{"formula": "E-phase NiTiSi", "case": "+2% biaxial strain in the (001) plane", "xc": "DFT (PBE)", "a-axis length [Å]": 6.282, "length of lattice vector b [Å]": 3.737, "unit-cell edge length c [Å]": 6.937, "volumetric mass density [g cm⁻³]": 5.492, "mean nearest-neighbour distance [Å]": 2.421, "shortest Ni nearest-neighbour distance [Å]": 2.322, "measured": "NiTiSi (Pnma): a = 6.139 Å (powder, Guinier X-ray diffraction, on the paper's own axes)"}
{"formula": "NiFeRu2", "sg": "C2/m", "case": "+2.4% biaxial strain in the (001) plane, other dimensions held", "xc": "DFT (PBEsol)", "calculated E_gap [eV]": 0.00}
{"formula": "Ni5Ba2Ge4", "sg": "C2/m", "case": "-0.8% biaxial strain in the (010) plane", "xc": "rev-vdW-DF2", "calculated E_gap [eV]": 0.00}
{"formula": "MnCoP2O8", "sg": "P2_1/m", "xc": "r2SCAN meta-GGA", "maximum site-projected spin moment [μ_B]": 3.720}
{"formula": "LaSi2NbO8", "sg": "I-4m2", "xc": "DFT (PBEsol)", "atomic volume [Å^3/atom]": 11.8}
{"formula": "Bi2CdS4", "case": "ultrathin sheet", "xc": "WC", "electron affinity (EA) [eV]": 5.15}
{"formula": "Gd2Au2GaP", "sg": "P-6m2", "case": "at 4 GPa", "xc": "PET-OMat-S (machine-learned potential)", "atomic volume [Å^3/atom]": 20.6}
{"formula": "D88 Mo5Si3", "xc": "r2SCAN meta-GGA", "atomic volume [Å^3/atom]": 14.4, "measured": "Mo5Si3 (I4/mcm): volume = 14.17 Å³/atom (diffraction)"}
{"formula": "MnSrRbO3", "sg": "Cmce", "xc": "r2SCAN meta-GGA", "maximum site-projected spin moment [μ_B]": 3.630}
{"formula": "SbAlSe2Te", "case": "ultrathin sheet, on the lattice of SbGaSe2Te", "xc": "DFT (PBE)", "mean nearest-neighbour distance [Å]": 2.685, "thickness between the outermost atoms [Å]": 6.825, "mean bond length between the Al site and its 3 nearest neighbours [Å]": 2.535}
{"formula": "EuIr3Ge7", "sg": "R-3c", "xc": "PBE+U", "a-axis length [Å]": 7.991, "unit-cell edge length c [Å]": 21.08, "measured": "a = 7.884, c = 20.758 Å (X-ray powder diffraction)"}
{"formula": "ordered Hf0.5Ti0.5Cl4", "sg": "P2", "case": "+1.5% uniaxial strain along [001]", "xc": "PBE+D3(BJ)", "remark": "without LO-TO splitting", "highest Γ-point phonon frequency [1/cm]": 440}
{"formula": "Ag2AuRu", "sg": "Pmm2", "xc": "DFT (PBE)", "electronic density of states near the Fermi level (within about 0.2 eV) [states/eV per atom]": 0.731, "avg. Fermi velocity vF [10⁵ m/s]": 3.569}
{"formula": "Pt3Co3Fe2", "sg": "P4mm", "xc": "PET-OMat-S (machine-learned potential)", "lowest ω_opt(Γ) (< 0 if imaginary) [1/cm]": 94.02}
{"formula": "AgAu2N", "sg": "P4/mmm", "xc": "PET-OMat-S (machine-learned potential)", "lowest ω_opt(Γ) (< 0 if imaginary) [1/cm]": 18.57}
{"formula": "Sn2AuCo", "sg": "P-3m1", "xc": "DFT (PBE)", "E_form [eV per atom]": 0.00}
{"formula": "α-CsCl", "case": "+0.5% biaxial strain in the (001) plane", "xc": "GW (G₀W₀@PBE)", "calculated E_gap [eV]": 7.43, "measured": "unstrained CsCl (CsCl type, Pm-3m): band gap = 8.3 eV (mostly low-temperature values)"}
{"formula": "ZrSi3O8", "sg": "P-4m2", "case": "+1.5% biaxial strain in the (001) plane", "xc": "DFT (PBEsol)", "orientationally averaged effective hole mass (harmonic average) [mₑ]": 1.872, "strain energy Es [meV/atom]": 2.507, "half-trace of the in-plane stress tensor (compression negative) [GPa]": 1.423}
{"formula": "Ag2LaLi", "sg": "P4/mmm", "xc": "LDA (VWN)", "electronic density of states near the Fermi level (within about 0.2 eV) [states/eV per atom]": 0.649, "avg. Fermi velocity vF [10⁵ m/s]": 5.173}
{"formula": "Ti4CdSnC2", "sg": "P-6m2", "xc": "SevenNet-l3i5 (machine-learned potential)", "polycrystalline shear modulus in the Voigt-Reuss-Hill approximation [GPa]": 56.03, "E_Hill [GPa]": 145.1, "elastic tensor component C11 [GPa]": 209.7, "elastic tensor component C12 [GPa]": 85.56, "elastic tensor component C13 [GPa]": 65.58, "elastic tensor component C33 [GPa]": 209.0}
{"formula": "tetragonal HfO2", "xc": "DFT (PBEsol)", "a-axis length [Å]": 3.552, "unit-cell edge length c [Å]": 5.131, "volumetric mass density [g cm⁻³]": 10.80, "measured": "HfO2 (tetragonal, P42/nmc): density = 10.01 g/cm³ (theoretical density)"}
{"formula": "Al2Co4NbTi", "sg": "Pmm2", "xc": "r2SCAN meta-GGA", "calculated E_gap [eV]": 0.00}
{"formula": "ordered Mg0.5Cd0.5Cl2", "case": "ultrathin sheet, +1% uniaxial strain in its plane, at right angles to a shortest lattice vector", "xc": "DFT (PBEsol)", "remark": "without LO-TO splitting", "highest Γ-point phonon frequency [1/cm]": 330}
{"formula": "GaBiAu2O4", "sg": "P-3m1", "xc": "r2SCAN meta-GGA", "electron band mass [mₑ]": 0.46}